Compound; Symmetry; System; Method; Remark; Result; expt.
Pb3SeO6; R-3; on the lattice of Ba3SeO6; r2SCAN+rVV10; -; calculated smallest direct gap 1.708 eV; -
Al4GaSb5; I-4; -; HSE; -; calculated smallest direct gap 1.868 eV; Al0.8Ga0.2Sb (alloy, F-43m): band gap 1.49 eV (300 K, cast ingot, p-type 8.6e17 to 2.8e18 cm-3, optical)
C4O6; P21/c; -; r2SCAN+D3(BJ); -; calculated smallest direct gap 4.010 eV; -
Mn2SiSe4; I-42m; -; DD-r2SCANH; -; "calculated smallest direct gap 3.229 eV; largest spin moment on one atom 4.349 μB"; -
ScHI2; No. 160; +4.5% shear strain between [1-100] and [0001]; optB88-vdW; -; calculated smallest direct gap 2.471 eV; -
M-carbon (C); -; -; GW (G0W0@PBEsol); -; calculated smallest direct gap 5.890 eV; C (diamond, Fd-3m): smallest direct gap 7.3 eV (Γ25'v to Γ15c)
urea phase IV (CH4N2O); -; at 1 GPa; HSE06+D3(BJ); -; "calculated smallest direct gap 7.197 eV; hole mass (harmonic mean over directions) 3.024 m_e"; -
Hf2Ni2AlAs; No. 122; +2% uniaxial strain along [001], other dimensions held; DD-r2SCANH; -; calculated smallest direct gap 0.825 eV; -
FeSi-type RuSi; No. 198; -0.75% biaxial strain in the (111) plane; HISS; -; calculated smallest direct gap 1.091 eV; unstrained RuSi (P213): band gap 0.26 eV (electrical transport)
Ba2TlVO6; R-3; on the lattice of Ba2TlNbO6; HSE; doubtful; "calculated smallest direct gap 2.113 eV; shear modulus (Hill average) 47.19 GPa; Young's modulus (Hill average) 122.7 GPa; elastic constant C11 170.1 GPa; elastic constant C12 71.49 GPa; elastic constant C13 63.85 GPa"; -
SrNbNO2; P4/mmm; -; HSE; -; "calculated smallest direct gap 1.026 eV; energy relative to the Ima2 structure 85.55 meV/atom"; SrNbNO2 (alloy, I4/mcm): band gap 1.9 eV (optical absorption edge)
C2H12F6N2Si; No. 15; at 3 GPa; GW (G0W0@r2SCAN); -; calculated smallest direct gap 11.39 eV; -
Bi2GeO5; No. 36; -1.2% uniaxial strain along [010]; HSE; -; calculated smallest direct gap 3.906 eV; Bi2GeO5 (orthorhombic, Cmc21): optical gap 3.35 eV (powder, nanostructure, from absorption edge near 370 nm, nanosheet microflowers, UV-vis diffuse reflectance)
Sn2Ge3Se2Te3; No. 44; +3% uniaxial strain along [001], other dimensions held; HSE; -; "calculated smallest direct gap 0.303 eV; energy relative to the unstrained cell 2.931 meV/atom; uniaxial stress, positive in tension 1.054 GPa"; -
Lu3NbO7; Pnma; -; HSE; -; calculated smallest direct gap 4.423 eV; Lu3NbO7 (alloy, Fm-3m): band gap 3.8 eV (absorption edge in optical transmission)
Sr2Cu2MgO2Se2; I4/mmm; at 4 GPa; HSE; -; "calculated smallest direct gap 2.684 eV; hole mass (harmonic mean over directions) 0.588 m_e"; -
TlPbGeO3F; P-6m2; at 5 GPa; r²SCAN; -; calculated smallest direct gap 3.034 eV; -
Cd4ScAlO7; No. 194; on the lattice of Zn4ScAlO7; DFT-LDA; -; calculated smallest direct gap 0.660 eV; -
Mg2Pb3SnS6; No. 156; -; HSE; doubtful; calculated smallest direct gap 0.904 eV; -
In3Al3S2Te4; No. 8; on the lattice of In3Ga3S2Te4; DFT-LDA; -; calculated smallest direct gap 1.109 eV; -
SiSn; No. 82; +0.8% biaxial strain in the (001) plane; M05-2X; -; calculated smallest direct gap 3.233 eV; -
Bi2SbGaSe6; No. 160; -; DFT-LDA; doubtful: the gap is so narrow that the bands may be crossed or inverted; calculated smallest direct gap 0.342 eV; -
GeCl3F3Si; C2/m; at 2 GPa; HSE06+D3; -; "calculated smallest direct gap 6.356 eV; hole mass (harmonic mean over directions) 1.649 m_e"; -
Mg4ZnSeTe4; Cm; +0.75% biaxial strain in the (001) plane; PBEsol+D4; -; calculated smallest direct gap 1.858 eV; -